DFT results

With DFT-PBE, we obtain for tetragonal ordered Sr0.5Ca0.5S (space group P4/mmm, tetragonal) an average volume per atom of 26 Å3/atom.

With DFT-PBEsol, we obtain for trigonal intermetallic Pt2Al3 (space group P-3m1, trigonal) (+3% isotropic strain within the (0001) plane) a total energy per atom referenced to zero strain of 26.32 meV atom⁻¹ and an avg. in-plane stress (+ = tension) of 8.521 GPa.

With DFT (LDA), we obtain for In2AlN3 (space group P3m1) a mh* (harmonic average over directions) of 0.192 m0.

With DFT-PBEsol, we obtain for calcite CaCO3 (space group R-3c, rhombohedral) (under an applied pressure of 20 GPa) a mh* (harmonic average over directions) of 2.168 m0.

When unstrained GaN (P63mc) is measured, the volume is 11.52 Å³/atom (diffraction). With PBE+D3, we obtain for wurtzite GaN (space group P63mc) (-0.8% biaxial strain in the (11-20) plane) an average volume per atom of 11 Å3/atom.

Experiment gives CdF2 (Fm-3m) at ambient pressure an electron mass of 0.4 m_e. Calculations on fluorite CdF2 (under an applied pressure of 2.5 GPa) with DFT (LDA) yield an electron effective mass of 0.38 m0.

With DFT-r2SCAN, we obtain for rocksalt HfC an average DOS within approximately ±0.4 eV of the Fermi level of 0.128 states/eV per atom, a Drude plasma energy ħω_p averaged over directions of 3.675 eV and a ρ0λ averaged over transport directions of 27.95 10⁻¹⁶ Ω m².

In the lab, AlAs (F-43m) shows a volume of 22.67 Å³/atom (diffraction). With PET-OMAD-S (machine-learned potential), we obtain for the aluminum arsenide AlAs an average volume per atom of 23 Å3/atom.

With DFT-PBEsol, we obtain for HfC2 (space group P6/mmm) an average DOS within approximately ±0.2 eV of the Fermi level of 0.270 states/eV per atom and a mean Fermi velocity ⟨vF⟩ of 8.966 10⁵ m/s.

Calculations on tetragonal lithium beryllium antimonide LiBeSb (space group P4/nmm, tetragonal) with PBEsol+D3(BJ) (remark: doubtful) yield an electron effective mass of 0.26 m0.

With DFT-PBE, we obtain for tetragonal BaFBr (space group P4/nmm, tetragonal) (cell parameters taken from BaFCl) an electron effective mass of 0.51 m0.

Calculations on tetragonal ordered CdS0.5Se0.5 (space group P-4m2, tetragonal) (-0.8% isotropic strain within the (001) plane) with DFT-PBEsol yield an elastic constant C13 of 51.58 GPa, an elastic constant C33 of 72.56 GPa, an elastic constant C44 of 23.25 GPa, a total energy per atom referenced to zero strain of 0.523 meV atom⁻¹, an avg. in-plane stress (+ = tension) of -0.412 GPa and a νH of 0.373.

With DFT-PBE, we obtain for tetragonal ordered Sn0.5Si0.5C (space group P-4m2, tetragonal) an enthalpy of mixing ΔH_mix from the F-43m end members SiC and SnC of 110.0 meV atom⁻¹.

Measurements on BaO2 (I4/mmm) at ambient pressure find a highest zone-centre phonon of 843 cm⁻¹ (powder, Raman). Calculations on tetragonal BaO2 (under an applied pressure of 10 GPa) with DFT-PBEsol (remark: without LO-TO splitting) yield a maximum zone-center phonon frequency (no LO-TO splitting) of 949 cm^-1.

With PBE+D3, we obtain for rhombohedral ordered Cd0.5Mg0.5Te (space group R3m, rhombohedral) a mh* (harmonic average over directions) of 0.261 m0.

Experimentally, LiI (Fm-3m) has a band gap of 6.1 eV (rock salt, mostly low-temperature values). Calculations on cubic LiI with GW (G0W0@PBE) yield a calculated Eg of 6.0 eV.